First-principles data

crystal; symmetry; case; observed; theory; remark; computed smallest direct gap [eV]
ordered CsCl0.8I0.2; P4/mmm, No. 123; -; -; HSE03; -; 4.838
ordered Cd0.5Zn0.5S; P3m1, No. 156; -4.5% biaxial strain in the (0001) plane; -; HSEsol; -; 1.980
defect chalcopyrite mercury gallium selenide; -; +1.5% uniaxial strain along [001], other dimensions held; unstrained HgGa2Se4 (thiogallate, I-4): smallest direct gap 1.95 eV (300 K, optical); HSE06@PBE; -; 1.771
cadmium tin phosphide; P-4m2, No. 115; at 2 GPa; CdSnP2 (chalcopyrite, I-42d) at ambient pressure: band gap 1.17 eV; HSEsol; -; 0.642
ordered Sn0.25Ge0.25Si0.5O2; Cmm2, No. 35; -; -; HSE06@PBE; -; 4.354
SrCdF4; R-3m, No. 166; at 12 GPa; -; r²SCAN+D3(BJ); -; 5.645
Ga2Al2SbAs3; Fmm2; at 2 GPa; -; HSE06@PBE; -; 1.485
SnSi2O6; C2, No. 5; on the lattice of GeSi2O6; -; mBJ; -; 5.606
BaMg2P2; P-3m1, No. 164; -1.2% biaxial strain in the (10-10) plane; -; HSE06@PBE; -; 2.491
ordered Sc0.4In0.4Ga0.2N; R3m, No. 160; -; -; DFT (LDA); -; 2.007
alpha-SnSe; Pnma; +1.2% biaxial strain in the (100) plane; unstrained SnSe (orthorhombic (GeS-type, Pnma)): smallest direct gap 1.07 eV (single crystal, 20 K, photoreflectance); GW (G₀W₀@PBE); -; 1.081
ordered Ba0.5Sr0.5Hf0.5Ti0.5O3; P4/nmm, No. 129; -0.75% biaxial strain in the (001) plane; -; DFT-PBEsol; -; 1.796
Zr2TiGeO8; Cm; -3.6% biaxial strain in the (010) plane; -; DFT-PBE; -; 3.211
In2SeS; P-6m2; -1% biaxial strain in the (0001) plane; -; PBE0@PBE; -; 2.138
berlinite (AlPO4); P3121; +3% uniaxial strain along [11-20]; -; GLLB-SC; -; 9.861
cubic SrTiO3; Pm-3m; +2.4% uniaxial strain along [111]; unstrained SrTiO3 (Pm-3m): smallest direct gap 3.85 eV (spectroscopic ellipsometry at room temperature); GW (G₀W₀@PBEsol); -; 3.581
Al4Se3S; P3m1; -1.5% biaxial strain in the (0001) plane; -; DFT-r2SCAN; -; 2.744
cadmium metastannate; R32, No. 155; -; CdSnO3 (Pnma): band gap 3.0 eV (powder); HSE06@PBE; -; 2.022
Sn4GeS5Se5; P3m1; -; -; PBEsol+D3; doubtful: the gap is so narrow that the bands may be crossed or inverted; 0.568
TaNbO5; P2_1/m, No. 11; -2.4% uniaxial strain along [010]; -; HSE06@PBE; -; 4.786
hafnium silicate; P6_3mc, No. 186; -; -; HSE03; -; 6.055
ordered Sn0.25Ge0.75Se0.5Te0.5; Pm, No. 6; -; -; HSE06@PBE; -; 0.947
ordered W0.5Mo0.5O3; P4mm, No. 99; -0.8% uniaxial strain along [100]; -; HSEsol; -; 1.138
titanium orthosilicate; I4_1md, No. 109; -; -; DFT-PBE; -; 1.557